r2SCAN meta-GGA predicts that Ca2PbGe2 [P4/mbm] has a heat of formation of -0.60 eV per atom.
r2SCAN meta-GGA gives tetragonal NiTc2Hf3 [P4/mmm] a density of 13.03 g/cm³, a ΔE vs. competing phases of -10 meV per atom, a cohesive energy of 6.58 eV per atom and an electronic DOS g(EF) of 0.41 per eV per atom.
r2SCAN meta-GGA predicts that a (100) slab of monoclinic SrAl4O7 (strontium dialuminate) [C2/c] has a specific surface energy of 1.23 J/m2.
r2SCAN (on a learned potential's structures, which DFT didn't relax again where its forces were small, with any size correction from that potential's own relaxations) predicts that rhombohedral UY6O12 [R-3] (remark: here with no correction for the supercell's size) has an activation barrier for oxygen vacancy migration in three dimensions of 1.16 eV.
r2SCAN meta-GGA gives a (114)-oriented tetragonal Hg2CuBS4 surface [I-4] a specific surface energy of 0.40 J/m2.
HSE06+D3 predicts that orthorhombic AlCdAsSe [Pca2_1] has a net spin moment of 0.00 Bohr magnetons per atom.
r2SCAN+U gives triclinic Cr7LaBa8F40 [P1] (remark: the magnetic order is undecided) a largest site-resolved magnetic moment of 2.38 Bohr magnetons, a magnetization of 0.04 T and an E(lowest non-FM order) − E(FM) of -1 meV per magnetic atom.
the study of doping limits (r2SCAN+rVV10, against HSE06's band edges) predicts that KCuZrTe3 [P21/m] has an EC − EF at the n-type doping limit of -0.39 eV and a VBM-referenced Fermi energy at the hole-doping limit of -0.56 eV.
r2SCAN meta-GGA predicts that a (11-2)-oriented triclinic Hf3CeO8 surface [P-1] has a specific surface energy of 1.05 J/m2.
r2SCAN meta-GGA predicts that Sr3Ga2O6 [P21] has an electronic part of the relative permittivity at the r²SCAN level of 3.18.
r2SCAN meta-GGA predicts that hexagonal BeCu4Er [P-6m2] has a cell volume per atom of 13.8 Å³/atom.
RPA, on RPBE's structures predicts that a (0001)-oriented rhombohedral Cu3Pt4Mn surface [R-3m] (sites: 1) has a fluorine adsorption energy in the random phase approximation of -0.62 eV.
r2SCAN+rVV10 gives orthorhombic BiAuPd2 [Pmma] a heat of formation of -0.16 eV per atom.
r2SCAN+rVV10 gives a (001)-oriented double perovskite MgCa2TeO6 surface a specific surface energy of 1.67 J/m2.
r2SCAN+rVV10 predicts that monoclinic Ca5Ge2N6 [C2/c] has a heat of formation of -0.98 eV per atom.
a fit to the RPA's screening (on r2SCAN's bands) predicts that KIn5S8 [C2/m] has an inverse screening length μ of 1.24 Å⁻¹.
r2SCAN meta-GGA gives tetragonal MnMo4Ta5 [P4/mmm] an elongation of the equilibrium crystal shape of 1.01, an equilibrium morphology flatness of 1, an average surface energy γ_avg of the Wulff particle of 3.02 J/m2, a nanoparticle formation energy (size 5 nm) of 0.227 eV per atom and a particle sphericity from the Wulff construction of 0.95.
r2SCAN meta-GGA gives FeB2 [Pnma] a cell volume per atom of 7.1 Å³/atom. In the lab, FeB2 (P6/mmm) shows a volume of 8.12 Å³/atom (diffraction).
r2SCAN meta-GGA predicts that a (10-14)-oriented rhombohedral PtTi3C surface [R-3c] has a specific surface energy of 2.44 J/m2.
HSE06 hybrid DFT predicts that orthorhombic GaTi4N2 [Cmcm] has a calculated bandgap energy of 0.00 eV.
HSE06+D3 predicts that orthorhombic CdNdCsTe3 [Cmcm] has a density of 5.91 g/cm³ and a ΔE vs. competing phases of -10 meV per atom. When CdNdCsTe3 (Cmcm) is measured, the density is 5.596 g/cm³ (orthorhombic, X-ray density).
r2SCAN meta-GGA predicts that monoclinic ZrAl12Sr7O24Se2 [Cm] has a shear modulus of elasticity of 32 GPa and an elastic modulus (E) of 85 GPa.
r2SCAN+rVV10 gives a (20-21)-oriented hexagonal C6O3N6 surface [P6_3/m] a specific surface energy of 0.12 J/m2.
RPBE predicts that a (101)-oriented orthorhombic CoZrGe surface [Pnma] (remark: on (101), with the saddle 0.55 eV below the gas) has an Ea(H2O(g) dissociative adsorption, RPBE) of 0.00 eV.
r2SCAN meta-GGA gives monoclinic Al4Nb11 [P2/m] a cell volume per atom of 17.4 Å³/atom.
r2SCAN meta-GGA predicts that a (10-13)-oriented trigonal Al4Ce3Si6 surface [P-3m1] has a workfunction of 3.51 eV.
r2SCAN meta-GGA gives a (001)-oriented orthorhombic IrMnZr surface [Imma] (remark: on the Zr side of (001), with the saddle 0.94 eV below the gas) a ΔE‡_diss from H2O(g) (r²SCAN) of 0.00 eV.
HSE06 hybrid DFT gives spinel magnesium thioaluminate a calculated Eg (direct) of 3.53 eV. Measurements on MgAl2S4 (Pnma) find a band gap of 4.33 eV (single crystal, 13 K, optical absorption).
r2SCAN meta-GGA gives rhombohedral Sn2Li5 [R-3m] a bulk modulus K of 32 GPa.
r2SCAN meta-GGA gives a (0001)-oriented rhombohedral Nb2Hf2C3 surface [R-3m] a specific surface energy of 2.59 J/m2.
r2SCAN+rVV10 predicts that orthorhombic Al4AsP3 [Amm2] has a shear modulus of elasticity of 49 GPa and an elastic modulus (E) of 125 GPa.
r2SCAN meta-GGA gives monoclinic Tl2Se3O9 [P2_1/c] a density of 5.82 g/cm³, a ΔE vs. competing phases of -20 meV per atom and a cohesive energy of 3.48 eV per atom.